Calculated properties

Task: estimate the PBE result for FeTiH6 (F-43m, No. 216).
Answer: theoretical VBM–CBM gap 1.56 eV

Q: What does HSE06 give for K2MnPdF6 (Fm-3m)?
A: The theoretical VBM–CBM gap is 2.68 eV.

Task: estimate the HSE06 result for AlLiSi3O8 (P-4, No. 81).
Answer: theoretical VBM–CBM gap 7.41 eV

Task: estimate the DD-r2SCANH with spin-orbit coupling result for PaInO4 (C2/c, No. 15).
Answer: theoretical VBM–CBM gap 5.13 eV

Q: What does HSE06 give for RbAuF4 (P4/mbm)?
A: The theoretical VBM–CBM gap is 4.69 eV.

Task: estimate the HSE06 result for Ni2Li2TeO6 (Cm, No. 8).
Answer: theoretical VBM–CBM gap 4.24 eV

Task: estimate the HSE06 result for Y2NCl3 (C2/c, No. 15).
Answer: theoretical VBM–CBM gap 4.98 eV

Task: estimate the r2SCAN result for Hf6RhAs2 (P-62m).
Answer: theoretical VBM–CBM gap 0.00 eV

Q: What does HSE06 give for LaInO3 (Cmcm)?
A: The theoretical VBM–CBM gap is 4.26 eV.

Task: estimate the HSE06 result for TlFr4IBr4 (P4mm, No. 99).
Answer: theoretical VBM–CBM gap 3.16 eV

Q: What does HSE06 give for lanthanum lutetium oxide (R3c, No. 161)?
A: The theoretical VBM–CBM gap is 5.80 eV.
As measured, LaLuO3 (Pnma) has an optical gap of 5.6 eV (at an unstated temperature, on a single crystal).

Q: What does HSE06 give for Ba2BiTaO6 (I4/m)?
A: The theoretical VBM–CBM gap is 3.77 eV.
In experiments on Ba2BiTaO6 (R-3), the band gap is 3.2 eV (film, 40 nm, optical absorption).

Task: estimate the HSE06 result for copper aluminum diselenide (Pmc2_1, No. 26).
Answer: theoretical VBM–CBM gap 2.03 eV
Measurements on CuAlSe2 (chalcopyrite, I-42d) find a band gap of 2.65 eV (110 K).

Task: estimate the r2SCAN result for Be2Y2S (R-3m, No. 166).
Answer: theoretical VBM–CBM gap 0.00 eV

Task: estimate the HSE06 result for Lu2B4O9 (P-1, No. 2).
Answer: theoretical VBM–CBM gap 7.70 eV

Q: What does DD-r2SCANH with spin-orbit coupling give for LaNaFr2Cl6 (Fm-3m, No. 225)?
A: The theoretical VBM–CBM gap is 8.32 eV.

Q: What does rev-vdW-DF2 give for TlTaBr6 (F-43m)?
A: The theoretical VBM–CBM gap is 1.60 eV.

Q: What does r2SCAN give for GaZn2TlTe4 (Ama2, No. 40)?
A: The theoretical VBM–CBM gap is 1.80 eV.

Task: estimate the r2SCAN+U result for Co2LiF6 (C2/c, No. 15).
Answer: theoretical VBM–CBM gap 0.89 eV

Task: estimate the HSE06 result for ScY3O6 (R3, No. 146).
Answer: theoretical VBM–CBM gap 6.21 eV

Task: estimate the HSE06 result for KCsGeI6 (I-4, No. 82).
Answer: theoretical VBM–CBM gap 0.68 eV

Q: What does HSE06+D3 give for AlBiO3 (R3m, No. 160)?
A: The theoretical VBM–CBM gap is 4.11 eV.

Q: What does HSE06 give for CaIn2S4 (P-3m1)?
A: The theoretical VBM–CBM gap is 1.58 eV.
Experiment gives CaIn2S4 (Fd-3m) a band gap of 1.98 eV.

Q: What does HSE06 give for cubic perovskite rubidium lead trichloride?
A: The theoretical VBM–CBM gap is 2.65 eV.